Within r2SCAN+rVV10, Be2CaAs2 [P-3m1, No. 164] is found to have a density ρ of 3.95 g/cm^3, an energy above the convex hull of competing phases of -116 meV atom⁻¹ and a cohesive energy of the solid of 3.99 eV atom⁻¹.
Within r2SCAN+rVV10, platinum(II) iodide [C2/m, No. 12] is found to have a volume of 34 Å³/atom.
Al3Pt2La [P6/mmm, No. 191] was studied in r²SCAN, where its volume equals 19 Å³/atom.
Within a learned potential, on a structure that the potential relaxed and DFT didn't, Mn2Na7Cl9F2 [C2/m, No. 12] is found to have a mean atomic volume of the structure optimised with a machine-learned potential and not with DFT of 21.32 Å³/atom, a MLIP formation energy (MLIP-relaxed structure, no DFT relaxation) of -2.160 eV atom⁻¹ and a MLP-predicted formation energy with respect to competing phases for a structure relaxed by the MLP only, without DFT of 38 meV atom⁻¹.
AlFe5VSi [P4/nmm, No. 129] was studied in PBE, where its net spin moment equals 0.5 μB per atom.
Within r2SCAN+U, Mn6Y2O9 [C2/m, No. 12] is found to have an E_form of -2.5 eV atom⁻¹.
ferrous chloride [I-42d, No. 122] was studied in r2SCAN+U, where its volume equals 27 Å³/atom. In the lab, FeCl2 (R-3m) shows a volume of 21.91 Å³/atom (diffraction).
RbTlAlF5 [Pmmm] was studied in r²SCAN, where its E_form equals -3.2 eV atom⁻¹.
Cr3GeN [Pmc2_1, No. 26] was studied in r²SCAN, where its E_form equals -0.3 eV atom⁻¹.
Within r²SCAN, KCuZnF6 [F-43m] is found to have a volume of 13 Å³/atom.
Within r2SCAN+rVV10, Bi2GaBaCs [Ima2, No. 46] is found to have a bulk modulus B of 22 GPa.
CuCrO5P [C2/c, No. 15] was studied in r²SCAN, where its maximum local magnetic moment equals 2.40 μB, its magnetic polarization J equals 0.27 T and its ferromagnetic stabilization energy relative to the lowest competing magnetic order equals -43 meV per magnetic atom.